Formula  Space group  observed  Functional  Bulk modulus K [GPa]
fcc Co  -  bulk modulus 187 GPa (fcc)  r²SCAN+rVV10  219
Ba1 O8 P2 Si1  No. 12  -  r2SCAN  90
O1 Rh1 Zr3  No. 63  -  r2SCAN  167
Nb2 O6 Sn1  No. 15  -  r2SCAN  112
Cl6 Cs2 Li1 Sc1  No. 166  -  r2SCAN  21
Rh1 Sc1 Se1  No. 216  -  r2SCAN  125
Cl6 Cs2 Si1  No. 225  -  r²SCAN+rVV10  16
Fe6CoAl  R-3m  -  r2SCAN  174
Ba3 Zn8  No. 71  -  r2SCAN  37
Cu2CoSiO5  C2/m  -  r²SCAN+U  126
TiFe14Ga  Cmmm  -  r2SCAN  159
Al4 Ba1 S7  No. 31  -  r2SCAN  35
Fe13 Ge3  No. 221  -  r2SCAN  148
N2 O1 Ti1 Zn2  No. 36  -  r2SCAN  131
Mn1 Ni7  No. 123  -  r2SCAN  202
Ge1 Se1  No. 166  Ge1 Se1 (Pnma): bulk modulus 37.9 GPa  r²SCAN+rVV10  33